Computed values

compound & space group & system & method & volume [Å³/atom] & experiment \\
\hline
AgWF8 & P63mc & - & r2SCAN+U & 14.1 & - \\
Y3Cu3Sb4 & I-43d & - & DFT-PBE & 22.1 & - \\
CsLi4Cl5 & Amm2 & - & DFT-PBE & 24.2 & - \\
ZrNiP & P6_3/mmc & - & DFT-r2SCAN & 14.7 & - \\
Hf8C7 & P-3m1 & spin-unpolarized & DFT-r2SCAN & 13.3 & - \\
CoH3AsO6 & P21 & - & r2SCAN+rVV10 & 8.4 & - \\
Na4CuTeO6 & C2/m & - & DFT-r2SCAN & 11.9 & - \\
Sr2MgP2 & Cmc2_1 & - & DFT-HSE06 & 26.8 & - \\
Ba2SiO4 & P-3m1 & - & DFT-r2SCAN & 17.1 & Ba2SiO4 (Pnma): volume = 15.84 Å³/atom (diffraction) \\
Rb2CuP & Cmcm & - & DFT-r2SCAN & 29.2 & - \\
Ba5Mn6C2P6 & I4/mmm & - & DFT-r2SCAN & 22.8 & - \\
NaBeH3 & Pnma & - & DFT-r2SCAN & 10.2 & - \\